Simulation summary

We ran PBE+D3 on an atomically thin sheet of germanium(IV) sulfide in #137 (1L nanosheet) and found that its conduction band minimum below the vacuum level is 4.2 eV. We ran HSE06@PBE on the (11-20) face of Cd2SeTe in #160 (6.7 Å thick) and found that its conduction band minimum below the vacuum level is 3.7 eV. As measured, GaSe (phase not stated) has an electron affinity of 3.35 eV. When an atomically thin sheet of γ-gallium(II) selenide (number of layers: 4) is calculated with PBE+D3(BJ) (remark: doubtful), the conduction band minimum below the vacuum level is 4.1 eV. When the (11-20) surface of akimotoite (MgSiO3) in R-3 (9.4 Å film) is calculated with HSEsol, the conduction band minimum below the vacuum level is 2.4 eV. When the (11-20) face of GaAl4P2Sb3 in #160 (4.2 Å thick) is calculated with PBE+D3, the conduction band minimum below the vacuum level is 3.5 eV. When an atomically thin sheet of HfSn2S5Se in #8 (1L nanosheet) is calculated with PBE+D3(BJ), the conduction band minimum below the vacuum level is 5.5 eV. When an atomically thin sheet of 2H-tungsten telluride (number of layers: 4) is calculated with PBE, the conduction band minimum below the vacuum level is 2.9 eV. We ran PBE on the (11-20) face of GeSiCSn in #156 (3.7 Å thick) and found that its conduction band minimum below the vacuum level is 4.0 eV. In experiments on GeS (Pnma), the electron affinity is 4.11 eV (photoemission ionisation energy minus band gap). When an atomically thin sheet of orthorhombic germanium monosulfide (1L nanosheet) is calculated with HSE06@PBE, the conduction band minimum below the vacuum level is 3.0 eV. We ran PBEsol on the (100) surface of LiInO2 in I41/amd (4.3 Å film) and found that its conduction band minimum below the vacuum level is 3.7 eV. We ran PBEsol on the (001) surface of SnGe2 in C2/m (16.2 Å film, hydrogen-capped) and found that its conduction band minimum below the vacuum level is 4.2 eV. When the (11-20) face of CuGaPCl in #160 (7.7 Å thick) is calculated with HSE06, the conduction band minimum below the vacuum level is 3.3 eV. We ran r2SCAN on the (010) face of SiSn in #44 (11.1 Å thick hydrogen-passivated film) and found that its conduction band minimum below the vacuum level is 3.8 eV. We ran HSE06@PBE on the (110) face of Na2HgO2 in #139 (4.9 Å thick) and found that its conduction band minimum below the vacuum level is 2.6 eV. When the (110) face of antifluorite lithium sulphide in #225 (10.1 Å thick) is calculated with rSCAN, the conduction band minimum below the vacuum level is 1.9 eV. When the (110) face of YScN2 in #123 (11.7 Å thick) is calculated with PBE, the conduction band minimum below the vacuum level is 3.1 eV. When a sheet of In2Te5 in Cmc21 (2 layers) is calculated with rev-vdW-DF2, the conduction band minimum below the vacuum level is 4.3 eV. When the (11-20) face of InGa4P3As2 in #160 (8.0 Å thick) is calculated with PBE, the conduction band minimum below the vacuum level is 3.9 eV. We ran LDA on a sheet of MnBi2Se2Te2 in R3m (2 layers) (remark: doubtful) and found that its conduction band minimum below the vacuum level is 4.1 eV. Measurements on WS2 (R3m) find an electron affinity of 3.62 eV (film, 1 layer, inverse photoemission with UPS). We ran PBE+D3(BJ) on an atomically thin sheet of tungsten disulphide in #194 (number of layers: 4) and found that its conduction band minimum below the vacuum level is 4.0 eV. We ran LDA on the (11-20) face of zinc zirconate in #161 (7.9 Å thick) and found that its conduction band minimum below the vacuum level is 3.3 eV. We ran HSE06@PBE on an atomically thin sheet of PtAsF in #156 (number of layers: 2) (remark: doubtful) and found that its conduction band minimum below the vacuum level is 4.2 eV. We ran rVV10 on a (110)-oriented film of lithium zinc nitride (approximately 10 Å thick, with In on the outermost Li sites) and found that its conduction band minimum below the vacuum level is 3.5 eV. When an atomically thin sheet of hafnium disulphide is calculated with PBE, the conduction band minimum below the vacuum level is 5.1 eV. We ran r2SCAN on the (010) face of In2GaSb3 in #44 (6.8 Å thick) and found that its conduction band minimum below the vacuum level is 4.5 eV. When an atomically thin sheet of molysite (iron(III) chloride) (number of layers: 2) is calculated with rev-vdW-DF2 (remark: not the ground state), the conduction band minimum below the vacuum level is 7.0 eV. We ran PBE on the (11-20) face of GaAlP2 in #160 (11.7 Å thick) and found that its conduction band minimum below the vacuum level is 4.3 eV. We ran r2SCAN on the (100) face of Al5P3As2 in #44 (7.9 Å thick) and found that its conduction band minimum below the vacuum level is 4.2 eV. We ran PBE+D3(BJ) on the (110) face of β-silicon carbide (6.2 Å thick hydrogen-passivated film) and found that its conduction band minimum below the vacuum level is 2.7 eV. When the (10-10) face of SnGe in #186 (11.1 Å thick hydrogen-passivated film) is calculated with PBE, the conduction band minimum below the vacuum level is 3.8 eV. We ran WC on the (010) face of Na5LiC6 in #44 (6.1 Å thick) and found that its conduction band minimum below the vacuum level is 0.8 eV. When MgO (rocksalt, Fm-3m) is measured, the electron affinity is 0.85 eV (300 K). We ran r²SCAN+D4 on the (11-20) face of B4 magnesia (13.2 Å thick) and found that its conduction band minimum below the vacuum level is 2.0 eV.